Within HSE06+D3(BJ), a neutral Fᵢ center in trigonal In₈SSe₇ [#156] (supercell of 48 atoms) (remark: doubtful) is found to have a total magnetic moment per cell of 0.500 Bohr magnetons and a maximum site-projected spin moment of 0.041 Bohr magnetons.
An As_{Si} center in orthorhombic GeRh₂SiSr [#67] (1 out of 6) was studied in r2SCAN+SOC (remark: doubtful: it includes the strain energy of another functional's geometry), where its ΔE_sub equals 0.2 eV.
The (110) facet of tetragonal Co₄In₅Ni [#123] (4.4 Å thin film) was studied in MACE-MPA-0 (machine-learned potential), where its surface energy σ equals 1.0 J/m^2.
An isolated sheet of monoclinic AgGaP₂S₆ [#5] (layer count 2) was studied in TASK (remark: doubtful), where its orientationally averaged effective hole mass (harmonic average) equals 0.813 m_0.
Within GGA-PBEsol, the (101) facet of tetragonal CrGe₃Ti₄ [#140] (8.8 Å thin film) is found to have an E_vac − EF of 4.0 eV.
The (110) surface of ZrTi2C3 [I4/mmm] (4.4 Å film) was studied in HSE (remark: doubtful: it includes the strain energy of another functional's geometry), where its surface energy σ equals 1.7 J/m^2.
Within PET-OMat-S+D3(BJ) (machine-learned potential), the (100) facet of monoclinic AsPRh [#4] (16.2 Å thin film) is found to have a surface energy σ of 1.4 J/m^2.
A Li_{Al} center (site 1 of 2) in D022 Al₃Ta (1 out of 27) was studied in HSEsol, where its DOS near EF (about ±0.4 eV) equals 0.195 states/eV per atom.
A P_{Sb} center (4-fold site) in trigonal Ba₃Cu₂Mg₂Sb₄ [#164] (1 out of 16) was studied in HSE (remark: doubtful: it includes the strain energy of another functional's geometry), where its ΔE_sub equals -0.2 eV.
Vanadium on a lattice site in face-centered tetragonal In (1 out of 32) was studied in GGA-PBEsol, where its DOS near EF (about ±0.4 eV) equals 0.483 states/eV per atom, its spin polarization ratio near the Fermi energy equals 7.54 %, its total magnetic moment per cell equals 2.767 Bohr magnetons and its maximum site-projected spin moment equals 2.794 Bohr magnetons.
Within PET-OMat-S (machine-learned potential), a neutral Al_{Hf} center in cubic AlCrFeHf [#216] (32-atom cell, chemical potentials of the pure elements) is found to have a defect formation energy of 0.3 eV.
Within r²SCAN, the (100) facet of monoclinic AgBr₄ClPb₂ [#12] (5.9 Å thin film) is found to have an electron affinity of 3.6 eV.
An In_{Sn} center (site 4 of 6) in trigonal Au₂NiPd₆Sn₆ [#156] (1 out of 18) was studied in TM, where its DOS near EF (about ±0.4 eV) equals 0.416 states/eV per atom.
Within HISS, a neutral V_{Nb} center (site 3 of 4) in tetragonal MoNb₇ [#123] (supercell of 32 atoms) is found to have a DOS near EF (about ±0.4 eV) of 0.987 states/eV per atom.
Within MS-PBEl, monoclinic CdNbO₆Ta [#8] is found to have a volume of 14 Å³ per atom.
Li substituting for Pd (site 2 of 2) in D022 NbPd3 [I4/mmm] (1 in 27) was studied in r²SCAN, where its DOS near EF (about ±0.4 eV) equals 0.488 states/eV per atom.
Sb substituting for Mn in Na2MnGeO4 [Pc] (1 in 4) was studied in BEEF-vdW (remark: doubtful: it includes the strain energy of another functional's geometry), where its ΔE_sub equals 3.2 eV.
Within SevenNet-l3i5 (machine-learned potential), a neutral Geᵢ center in tetragonal Ag₄Ba₂Ge₃Sn [#115] (30-atom cell, chemical potentials of the pure elements) is found to have a defect formation energy of 1.0 eV.
Within r²SCAN, the (110) surface of LaPt2SnP [P4/nmm] (6.7 Å film) is found to have an E_vac − EF of 4.0 eV.
Within MACE-MPA-0 (machine-learned potential), cubic TaTiW₂ [#216] is found to have a ΔEf of 0.0 eV per atom.
The (110) facet of tetragonal Fe₄Pt [#87] (4.6 Å thin film) was studied in HISS, where its net magnetic moment μ equals 2.8 μ_B/atom.
Within PET-MAD-S 1.6 (machine-learned potential), cubic K₂PRb [#225] is found to have a volume of 32 Å³ per atom.
Within r2SCAN+rVV10, the (001) facet of orthorhombic CN₂Ti₃ [#63] (8.5 Å thin film) is found to have a calculated electronic band gap of 0.0 eV.
BaSrScTiO6 [F-43m] was studied in GGA-PBEsol, where its aggregate shear-wave velocity VS equals 4.000 km s⁻¹ and its θD from the mean sound velocity equals 563.3 K.
Within HSE, Ga4PAs3 [Pm] is found to have a calculated widest band gap in the vicinity of the Fermi level of 1.700 eV and a calculated HOMO-LUMO energy gap ΔEHL of 1.700 eV. Measurements on Ga4PAs3 (alloy, F-43m) find a band gap of 1.72 eV (film, photoluminescence).
The (112̄0) facet of hexagonal AsC₂Hf₄Te [#187] (3.4 Å thin film) was studied in GGA-PBEsol, where its DOS near EF (about ±0.2 eV) equals 0.587 states/eV per atom.
An In_{Ga} center (site 2 of 2) in orthorhombic Al₃Ga₄P₇ [#44] (1 out of 8) was studied in HSE (remark: doubtful: it includes the strain energy of another functional's geometry), where its ΔE_sub equals 0.5 eV.
Within GGA-PBEsol, orthorhombic FeMn₅Pt₄ [#38] (remark: doubtful) is found to have a ΔEf of -0.1 eV per atom.
A neutral Ta_{W} center in tetragonal AlTa₂W [#123] (supercell of 32 atoms) was studied in LDA, where its DOS near EF (about ±0.4 eV) equals 0.607 states/eV per atom.
Ag substituting for Zn in rock-salt ZnO [Fm-3m] (1 in 16) was studied in r²SCAN, where its ΔE_sub equals 3.7 eV.
The (110) facet of monoclinic I₅In₂Tl₃ [#12] (9.2 Å thin film) was studied in HSE, where its ionization potential equals 5.6 eV.
A neutral Siᵢ center in orthorhombic As₂Rb₂Si [#72] (30-atom cell, chemical potentials of the pure elements) was studied in r²SCAN, where its defect formation energy equals 1.9 eV.